With r²SCAN, we obtain for Ga₂IrRu (space group Fm3̄m) a density of states within about 0.2 eV of the Fermi level of 0.272 states/eV per atom, a Drude plasma energy (mean over directions) of 6.670 eV and a resistivity times mean free path, ρλ (mean over directions) of 10.94 10⁻¹⁶ Ω m². With LAK, we obtain for PtRu₂Nb (space group P4/mmm) a formation energy of -0.44 eV/atom. Calculations on SiSeSF₅ (space group Cm) with r2SCAN+D3(BJ) yield a computed band gap of 0.00 eV. With GGA-PBEsol, we obtain for FeLiBr₄ (space group Cmmm) (remark: doubtful: it relaxed to a cell whose proportions differ from the given one's by over 8%) a highest zone-centre vibration of the computed cell of 330.1 cm⁻¹ and a largest spin moment on one atom of 3.628 μB. With HSE, we obtain for CoPtW2P4 (space group P-3m1) (on the lattice of CoNiW2P4) a computed band gap of 0.00 eV. With r²SCAN, we obtain for rock-salt CaO (+0.8% uniaxial strain along [110]) (remark: without LO-TO splitting) a highest zone-center phonon frequency of 289 cm-1. Experiment gives unstrained CaO (Fm-3m) a highest zone-centre phonon of 311 cm⁻¹. With DFT-LDA, we obtain for CSe₂ (space group Cmce) (remark: doubtful: it relaxed to a cell whose proportions differ from the given one's by over 8%) a lowest optical phonon at the zone centre (negative if imaginary) of 38.50 cm⁻¹. With B3PW91, we obtain for Hg3Zn2Te5 (space group I-4m2) a computed band gap of 0.90 eV. Calculations on YTiSi (space group P4/nmm) with r²SCAN yield a density of 4.429 g/cm³, a mean distance to the nearest neighbour of 2.789 Å, a lattice constant a of 4.044 Å, a lattice constant c of 7.558 Å and a mean distance from the Ti site to its 4 nearest neighbours of 2.696 Å. Measurements on YTiSi (P4/nmm) find a = 4.029 Å (powder X-ray diffraction). Calculations on Al₂Ga₅PAs₆ (space group R3m) with PET-OMAD-S+D3(BJ) (machine-learned potential) yield a volume of 21.7 Å³/atom. Calculations on Al₂Te₃ (space group Cc) with r²SCAN yield a formation energy of -0.55 eV/atom. Measurements on Al2Te3 (phase not stated) find a formation enthalpy of -318.8 kJ/mol (298 K). With GGA-PBEsol, we obtain for TaAsSe (space group Pbcm) a bulk modulus of 129 GPa.